DFT results

Bi$_2$Al$_4$O$_9$ [Pbam] | an optimally tuned hybrid with spin-orbit coupling | theoretical E$_{gap}$ 4.93 eV
InBF$_4$ [Pnma], start: r²SCAN | GW (G₀W₀@r2SCAN) | theoretical E$_{gap}$ 7.79 eV
Rb$_2$OTe [Cmc2$_1$] | HSE06 | theoretical E$_{gap}$ 3.06 eV
Tl$_3$VO$_4$ [Imm2] | DD-r2SCANH with spin-orbit coupling | theoretical E$_{gap}$ 3.53 eV
LiSi [I4$_1$/a] | HSE06 | theoretical E$_{gap}$ 0.22 eV
GaBrF [P2$_1$/c] | HSE06 | theoretical E$_{gap}$ 4.79 eV
NdAgTe$_2$ [P2$_1$2$_1$2] | HSE06 (remark: 4f levels left out) | theoretical E$_{gap}$ 1.20 eV
ordered InOI$_{0.5}$Cl$_{0.5}$ [Pmm2] | HSE06 | theoretical E$_{gap}$ 1.83 eV
TiWP$_2$ [Imm2] | r²SCAN | theoretical E$_{gap}$ 0.00 eV
BaSnGe$_4$ [P6/mmm] | r²SCAN | theoretical E$_{gap}$ 0.00 eV
MgGeO$_3$ [Pna2$_1$] | DD-r2SCANH with spin-orbit coupling | theoretical E$_{gap}$ 6.34 eV [observed: MgGeO3 (Pbca): optical gap = 5.68 eV (polycrystal, 295 K, diffuse reflectance)]
Cd$_6$Ga$_7$Nb$_3$O$_{24}$ [R-3c] | HSE06 | theoretical E$_{gap}$ 3.52 eV
K$_3$BN$_2$ [P4$_2$/mnm] | HSE06 | theoretical E$_{gap}$ 2.47 eV
Rb$_2$ZrBr$_6$ [Fm-3m] | HSE06 | theoretical E$_{gap}$ 3.77 eV
Rh$_3$H$_5$ [I-4m2] | r²SCAN | theoretical E$_{gap}$ 0.00 eV
K3RhH6F12 [R-3] | HSE06 | theoretical E$_{gap}$ 4.90 eV
ZrCuSn [F-43m] | GGA-PBE | theoretical E$_{gap}$ 0.00 eV
Li4BeAl3 [P-4m2] | r²SCAN | theoretical E$_{gap}$ 0.00 eV
Cs$_2$SrBr$_4$ [I-42d] | r2SCAN+rVV10 | theoretical E$_{gap}$ 4.62 eV
Sb$_2$TeI$_2$O$_{15}$ [R3c] | HSE06 | theoretical E$_{gap}$ 2.76 eV
Rb$_2$Pd$_3$S$_4$ [Fddd] | HSE06 | theoretical E$_{gap}$ 2.34 eV
Sn$_2$Sb$_2$PoTe$_4$ [P-3m1] | optB86b-vdW | theoretical E$_{gap}$ 0.00 eV
P4S3 [R3m] | r2SCAN+rVV10 | theoretical E$_{gap}$ 2.50 eV
Sr$_2$Cu$_2$Ga [R-3m] | r²SCAN | theoretical E$_{gap}$ 0.00 eV